Calculated properties

## NaBeAsO$_{4}$ (No. 82)
HSE06 results
calculated minimum direct band gap: 6.82 eV

## Li$_{3}$WO$_{4}$ (No. 13)
HSE06 results
calculated minimum direct band gap: 1.28 eV

## GeAs2S6 (R3)
HSE06 results
calculated minimum direct band gap: 1.74 eV

## half-Heusler ScNiBi (No. 216)
HSE06 results
calculated minimum direct band gap: 1.30 eV

## K6CuSi2O8 (P-1)
HSE06 results
calculated minimum direct band gap: 3.82 eV

## Ho2S3 (Pnma)
HSE06+D3 results
remark: 4f levels left out
calculated minimum direct band gap: 1.17 eV
lab value: Ho2S3 (monoclinic, P21/m): band gap = 2.58 eV

## Ba$_{2}$Sc$_{2}$O$_{5}$ (No. 55)
r2SCANh results
calculated minimum direct band gap: 4.06 eV
crystallographic density D$_{x}$: 5.27 g cm⁻³
E$_{hull}$ (compound itself excluded from the hull): 20 meV atom⁻¹

## BaSrMgTeO$_{6}$ (No. 129)
HSE06 results
calculated minimum direct band gap: 4.19 eV

## Li$_{2}$Ca$_{4}$Si$_{4}$O$_{13}$ (No. 2)
HSE06 results
calculated minimum direct band gap: 6.29 eV

## Na$_{6}$TeO$_{6}$ (No. 14)
HSE06 results
calculated minimum direct band gap: 4.19 eV

## orthorhombic lithium aluminum selenide (Pna2$_1$)
HSE06 results
calculated minimum direct band gap: 4.17 eV
lab value: band gap = 3.6 eV (powder, optical band gap)

## In$_{2}$SnTe (No. 122)
HSE06 results
calculated minimum direct band gap: 0.34 eV

## YFeH$_{4}$ (No. 63)
HSE06 results
calculated minimum direct band gap: 0.62 eV

## Ba$_{2}$SrTeO$_{6}$ (No. 148)
HSE06 results
calculated minimum direct band gap: 5.41 eV
calculated electronic band gap E$_{g}$ with SOC included: 5.29 eV

## HgWO$_{4}$ (No. 15)
HSE06 results
calculated minimum direct band gap: 4.08 eV

## SrH(OH) (No. 129)
HSE06 results
calculated minimum direct band gap: 4.25 eV